DFT results

At the r²SCAN level, LiCa₃Si₂N₅ in C2/c shows a me* at 20° from a of 0.65 m_0, an effective electron mass at 5° to the [101] direction of 0.84 m_0 and an electron effective mass along the b axis of 7.5 m_0. At the r2SCAN+U level, NpMo2O6 in P42/mnm shows a mn* parallel to the (001) plane of 10 m_0 and an effective electron mass in the c direction of 11 m_0. At the r²SCAN level, K2NiF4-type K₂MgF₄ shows a mn* parallel to the (001) plane of 0.56 m_0 and an effective electron mass in the c direction of 0.62 m_0. According to r2SCAN+rVV10, CrSeS in P-3m1 has a mn* parallel to the (001) plane of 1.5 m_0 and an effective electron mass in the c direction of 8.6 m_0. According to r2SCAN+rVV10, W₂MoTe₂Se₄ in P3m1 has a mn* parallel to the (001) plane of 0.50 m_0. At the r²SCAN level, TbVO4 in I41/amd shows a mn* parallel to the (001) plane of 1.4 m_0 and an effective electron mass in the c direction of 0.99 m_0. At the r2SCAN+rVV10 level, RaP₃ in C2/m shows an electron effective mass along the b axis of 0.31 m_0, a me* (4° from [001]) of 0.48 m_0 and a mn* at 4° to the bc-plane normal of 1.0 m_0. According to r²SCAN, CaAg₅SbO₆ in P-31c has a mn* parallel to the (001) plane of 0.49 m_0 and an effective electron mass in the c direction of 0.34 m_0. At the r2SCAN+U level, AgMnCrCl₆ in P-31c shows a mn* parallel to the (001) plane of 4.7 m_0 and an effective electron mass in the c direction of 2.5 m_0. According to r2SCAN+rVV10, CmH₂At in R-3m has a mn* parallel to the (001) plane of 2.2 m_0 and an effective electron mass in the c direction of 9.5 m_0. At the r2SCAN+U level, HoCrTeO₆ in P-31c shows a mn* parallel to the (001) plane of 0.83 m_0 and an effective electron mass in the c direction of 1.1 m_0. At the r2SCAN+U level, Bi₃CoO₆ in Cmc2₁ shows an effective electron mass in the c direction of 3.0 m_0 and a me*[100] of 9.1 m_0. At the r²SCAN level, RbBiHgF₆ in P312 shows an effective electron mass in the c direction of 2.9 m_0. According to r2SCAN+rVV10, PmCl₃ in P6₃/mmc has a mn* parallel to the (001) plane of 1.2 m_0 and an effective electron mass in the c direction of 0.51 m_0. At the r2SCAN+rVV10 level, GaSb in R-3m shows a mn* parallel to the (001) plane of 0.21 m_0 and an effective electron mass in the c direction of 0.13 m_0. In experiments on GaSb (F-43m), the electron mass is 0.044 m_e (band edge) and the electron mass is 0.042 m_e. According to r2SCAN+rVV10, Dy2CBrCl in P3m1 has a mn* parallel to the (001) plane of 0.34 m_0 and an effective electron mass in the c direction of 2.1 m_0. According to r2SCAN+rVV10, K₂NaOI in P4/mmm has a mn* parallel to the (001) plane of 0.34 m_0 and an effective electron mass in the c direction of 0.46 m_0. According to r2SCAN+rVV10, Fe(SCN)₂ in C2/m has a me*[100] of 1.5 m_0, an electron effective mass along the b axis of 9.6 m_0 and an effective electron mass along c* of 46 m_0. According to r2SCAN+rVV10, ZrOTe in P4/nmm has a mn* parallel to the (001) plane of 0.98 m_0 and an effective electron mass in the c direction of 1.9 m_0. At the r²SCAN level, lithiotantite (LiTa₃O₈) shows a me* at 15° from a of 2.0 m_0, a conduction-band effective mass at 15° from the normal to the (001) plane of 2.5 m_0 and an electron effective mass along the b axis of 5.3 m_0. According to r2SCAN+rVV10, LaAgSeS in R-3m has a mn* parallel to the (001) plane of 0.52 m_0 and an effective electron mass in the c direction of 0.81 m_0. At the r2SCAN+rVV10 level, PtSnF₆ in C2/m shows an electron effective mass along the b axis of 1.1 m_0, a me* (2° from [001]) of 3.2 m_0 and a mn* at 2° to the bc-plane normal of 30 m_0. According to r2SCAN+U+rVV10, C6H24Ba2N2NiO24 in P-1 has a me* at 2° from a of 16 m_0. At the r2SCAN+rVV10 level, Cs₂SiCl₅F in I4mm shows a mn* parallel to the (001) plane of 0.62 m_0 and an effective electron mass in the c direction of 0.78 m_0. According to r2SCAN+rVV10, C₈H₅F₃O₂ in P2₁/c has a me* at 4° from a of 4.2 m_0, an electron effective mass along the b axis of 33 m_0 and a conduction-band effective mass at 4° from the normal to the (001) plane of 33 m_0. At the r²SCAN level, TlPr(SeO4)2 in R-3 shows a mn* parallel to the (001) plane of 1.2 m_0 and an effective electron mass in the c direction of 1.7 m_0. According to r2SCAN+rVV10, C₆H₆O₂S in P2₁/c has a me* at 2° from a of 1.8 m_0, an electron effective mass along the b axis of 9.2 m_0 and a conduction-band effective mass at 2° from the normal to the (001) plane of 22 m_0. According to r2SCAN+U, Co3Mn3Nb2O16 in P1 has a mn* at 18° to the bc-plane normal of 4.1 m_0, a me* at 18° from b of 6.5 m_0 and an effective electron mass along c* of 38 m_0. At the r2SCAN+U level, CoPO₄ in C222₁ shows an electron effective mass along the b axis of 8.4 m_0, a me*[100] of 9.3 m_0 and an effective electron mass in the c direction of 30 m_0. At the r²SCAN level, NaCuSe in P4/nmm shows a mn* parallel to the (001) plane of 0.12 m_0 and an effective electron mass in the c direction of 0.16 m_0. At the r2SCAN+rVV10 level, NaIn₂AcBr₆ in R3 shows a mn* parallel to the (001) plane of 2.8 m_0 and an effective electron mass in the c direction of 0.83 m_0. According to r2SCAN+U, Tl2UCl6 in C2/m has an electron effective mass along the b axis of 16 m_0 and a mn* at 6° to the bc-plane normal of 35 m_0.